Computed values

Compound	Space group	System	Method	Remark	Result	lab value
trigonal Ta$_2$NbC$_3$ (10-10)	P-3m1, trigonal	5.4 Å thin film	PBEsol	-	DOS near E$_F$ (about ±0.2 eV) 0.363 states/eV per atom	-
zinc-blende SiGe	F-43m	(110) surface, 5.9 Å film, hydrogen-capped	PBE	-	slab thickness between the outermost non-H nuclei 3.903 Å; shortest distance between non-H atoms 2.410 Å	-
pyrite-type SnO$_2$ (001)	-	5.1 Å thin film	PBEsol	-	ionization energy 7.35 eV	SnO2 (P42/mnm): ionisation energy 7.9 eV (valence band maximum relative to vacuum)
monoclinic ordered Sn$_{0.25}$Si$_{0.25}$Ge$_{0.5}$	Cm, monoclinic	-	r2SCAN	-	volume 24.7 Å³/atom	-
rhombohedral SnPbSi$_2$S$_6$	R3, rhombohedral	-	PET-OMAD-S (machine-learned potential)	-	ω$_{max}$(Γ) of the simulation cell 614.7 cm⁻¹	-
trigonal NbHf$_2$S$_2$Te$_4$	P3m1, trigonal	substitutional Sb on the S site (SbS) (next to 3 Hf), 1/8 substitution	PBE+D3(BJ)	-	DOS near E$_F$ (about ±0.4 eV) 0.467 states/eV per atom	-
skippenite (Bi2Se2Te)	R-3m	-	r²SCAN+rVV10	-	calculated band gap 0.78 eV	Bi2Se2Te (alloy, R-3m): band gap 0.25 eV (ARPES at 10-80 K)
monoclinic Na$_2$Ag$_3$Cl$_5$	C2/m, monoclinic	-	HSEsol	-	calculated direct gap E$_g$,dir 3.232 eV	-
RhPd	-	thin film exposing the (110) face, film thickness ~8 Å, {100}-oriented with respect to the parent cubic axes, Fe in place of the outermost Pd	PBEsol	-	mean nearest-neighbour (NN) spacing 2.579 Å; distance between the outermost atomic planes 5.638 Å; shortest interatomic distance between a substituted site and the remainder of the film 2.549 Å	-
cubic Li$_2$AgAl (110)	F-43m, cubic	6.6 Å thin film	PBEsol	-	mean nearest-neighbour (NN) spacing 2.616 Å; distance between the top and bottom atomic planes of the slab 4.870 Å; minimum interatomic distance 2.539 Å	-
orthorhombic ordered Ta$_{0.25}$Nb$_{0.75}$N	Pmm2, orthorhombic	substitutional Sb on the Nb site (SbNb) (site 3 of 3), with 8.33% antimony	LDA	-	unit-cell parameter a 2.928 Å; b 5.744 Å; c 5.064 Å; average nearest-neighbor distance at the 6-coordinate dopant site 2.361 Å; volume change per atom 1.406 %	-
Ta2O5	Pmmn	(100) surface, 3.8 Å film	PBEsol	-	mean nearest-neighbour (NN) spacing 1.884 Å; distance between the top and bottom atomic planes of the slab 2.243 Å; minimum interatomic distance 1.821 Å	-
MnNi$_2$	-	thin film exposing the (110) face, approximately 8 Å thick, with Fe on the outermost Ni sites	PBEsol	-	calculated band gap 0.00 eV	-
Ru2IrNiSi8	P2/m	-	PBEsol	-	volume 14.5 Å³/atom	-
NbWSi4	C2/m	(100) surface, 16.1 Å film	rSCAN	-	calculated band gap 0.00 eV	-
trigonal PtSeTe	P-3m1, trigonal	-	optB86b-vdW	-	DOS near E$_F$ (about ±0.2 eV) 0.410 states/eV per atom	-
orthorhombic IrPtGeSi (110)	Pmc2$_1$, orthorhombic	9.3 Å thin film	r²SCAN+SOC	doubtful: it includes the strain energy of another functional's geometry	surface energy 1.51 J/m²	-
trigonal ordered Sc$_{0.5}$Al$_{0.5}$N (11-20)	P3m1, trigonal	10.0 Å thin film	PBE	-	mean nearest-neighbour (NN) spacing 1.915 Å; distance between the top and bottom atomic planes of the slab 8.625 Å; minimum interatomic distance 1.818 Å	-
ZnCl2	Pna21	(100) surface, 9.6 Å film	PBEsol	-	calculated band gap 3.21 eV	-
SiO2	-	(001) film, about 8 Å thick, with Hf for the outermost Si	HSE06	-	CBM depth below vacuum 1.44 eV	-
ZnHgTe2	P-4m2	-	PBEsol	-	Θ$_D$ (elastic) 165.0 K	-
half-Heusler YAuPb (110)	-	11.9 Å thin film	PET-MAD-S 1.6 (machine-learned potential)	-	surface energy 1.08 J/m²	-
GaSe	-	substitutional Zn on the Ga site (ZnGa) in a sheet, 1/18 substitution	PBEsol+D3(BJ)	doubtful	total spin moment m$_s$ of the cell 0.500 Bohr magnetons; max. atomic spin moment m$_s$ 0.093 Bohr magnetons	-
HfTaNbN3	P21/m	neutral Ta vacancy, 24-atom cell	PBEsol	-	DOS near E$_F$ (about ±0.4 eV) 0.290 states/eV per atom	-
orthorhombic InGaPAs	I2$_1$2$_1$2$_1$, orthorhombic	neutral vacant Ga site (VGa), 32-atom supercell, elemental reference states	PET-OMat-S (machine-learned potential)	-	defect formation energy 3.38 eV	-
Au3Bi	Pmmn	-	PBE	-	ΔH$_f$ -0.01 eV per atom	-
rock-salt RbF	Fm-3m	-	PBEsol+D3(BJ)	-	ΔH$_f$ -2.96 eV per atom	formation enthalpy -133 kcal/mol (298 K)
tetragonal Co$_2$HfSi$_2$ (100)	I4/mmm, tetragonal	3.7 Å thin film	optB86b-vdW	-	calculated band gap 0.00 eV	-
hexagonal HfSiC$_2$	P6$_3$mc, hexagonal	neutral antisite Si on the C sublattice (SiC) (next to 1 Hf and 3 Si), supercell size: 32 atoms	PBEsol	-	mean outward NN displacement Δr around the defect 0.292 Å; displacement d$_{max}$ of the most displaced host atom 0.740 Å	-
rutile HfO$_2$ (001)	P4$_2$/mnm, tetragonal	8.0 Å thin film	PBE	-	ionization energy 5.19 eV	-
rhombohedral VMnO$_3$	R32, rhombohedral	-	LDA	-	net magnetization 1.14 μB/atom	-
rhombohedral Li$_2$ZrTeO$_6$	R3, rhombohedral	neutral vacant Li site (VLi) (site 1 of 2), supercell size: 40 atoms	SCAN	-	total spin moment m$_s$ of the cell 1 Bohr magnetons; max. atomic spin moment m$_s$ 0.113 Bohr magnetons	-